DFT results

1. Cd5MgS4Se2 (Cm, monoclinic): DFT-PBEsol volume 25.4 Å³/atom
2. wurtzite-kesterite AZTS, +1.5% equibiaxial strain in (001): N12 calculated band gap 0.97 eV
3. AlZrHf2 (P4/mmm, tetragonal): SCAN volume 20.0 Å³/atom
4. ZrTaSe4 (C2/m): rVV10 density of states within about 0.4 eV of the Fermi level 0.403 states/eV per atom, highest zone-centre vibration of the computed cell 264.4 cm⁻¹
5. NbTa2CN2 (Pm, monoclinic), under +3% shear between [100] and [010]: DFT-PBEsol (remark: without LO-TO splitting) top optical phonon 741 cm-1
6. CdZnTe2 (Pmc21): DFT-PBEsol highest zone-centre vibration of the computed cell 179.4 cm⁻¹
7. BiSnIn (F-43m, cubic): SOGGA (remark: doubtful) density of states within about 0.4 eV of the Fermi level 0.450 states/eV per atom
8. Ge7Si (Cm): GFN1-xTB (tight binding) lowest optical phonon at the zone centre (negative if imaginary) 51.84 cm⁻¹
9. Sn2CdZnP2As2 (C2, monoclinic): r2SCAN0 calculated band gap 1.67 eV
10. elemental selenium (C2/m, monoclinic), pressurized to 2 GPa: rVV10 (remark: without LO-TO splitting) top optical phonon 340 cm-1; vs lab value: Se (trigonal, P3121) at ambient pressure: highest zone-centre phonon 233 cm⁻¹ (vibrational spectroscopy)
11. Zn2MgSrGe2 (P-3m1, trigonal), -2.4% equibiaxial strain in (0001): DFT-r2SCAN (remark: without LO-TO splitting) top optical phonon 254 cm-1
12. CsYSeTe (R3m): PET-MAD-S 1.6 (machine-learned potential) elastic constant C44 17.93 GPa, Poisson's ratio (Hill average) 0.254, longitudinal speed of sound in a polycrystal 3.494 km/s, transverse speed of sound in a polycrystal 2.007 km/s, elastic Debye temperature 200.8 K
13. alpha-Al4SiC4, +1% strain applied along the [1-100] axis: PET-OMat-S+D3(BJ) (machine-learned potential) (remark: without LO-TO splitting) top optical phonon 878 cm-1
14. tetragonal scheelite lutetium orthoniobate: DFT (LDA) (remark: doubtful: it includes the strain energy of another functional's geometry) energy of formation -3.54 eV/atom
15. Sr2Rb2AsSb (P4mm, tetragonal), constrained to the Rb2Ca2AsSb lattice: rSCAN calculated band gap 1.65 eV
16. SnAuAg (I4mm, tetragonal): optB88-vdW volume 21.2 Å³/atom
17. InGa3Sb3As (P3m1): BEEF-vdW energy of formation -0.14 eV/atom
18. CdBeGeSO3 (P1, triclinic): DFT-PBEsol shear modulus (Hill average) 37.03 GPa, Young's modulus (Hill average) 97.08 GPa, highest zone-centre vibration of the computed cell 848.4 cm⁻¹, Poisson's ratio (Hill average) 0.311, longitudinal speed of sound in a polycrystal 5.399 km/s, transverse speed of sound in a polycrystal 2.829 km/s
19. AuAg2Pd6Mg3 (C2/m, monoclinic), +0.8% equibiaxial strain in (001): r2SCAN+rVV10 density of states within about 0.4 eV of the Fermi level 0.342 states/eV per atom
20. Sc2AsPSe8 (P1, triclinic), constrained to the Au2AsPSe8 lattice: PET-MAD-S 1.6+D3(BJ) (machine-learned potential) lowest optical phonon at the zone centre (negative if imaginary) 22.53 cm⁻¹
21. Zr3CuN4 (I4/mmm, tetragonal): DFT-r2SCAN density 6.955 g/cm³, mean distance to the nearest neighbour 2.223 Å, lattice constant a 4.492 Å, lattice constant c 9.309 Å, mean distance from the Cu site to its 6 nearest neighbours 2.321 Å
22. BiTlSe3 (R3m): PET-OMAD-S+D3(BJ) (machine-learned potential) lowest optical phonon at the zone centre (negative if imaginary) 44.92 cm⁻¹
23. Al2Cd3La (P6/mmm, hexagonal): DFT-PBEsol energy of formation -0.18 eV/atom
24. Zn4AuPtLa2 (Amm2, orthorhombic): r2SCAN+SOC volume 20.1 Å³/atom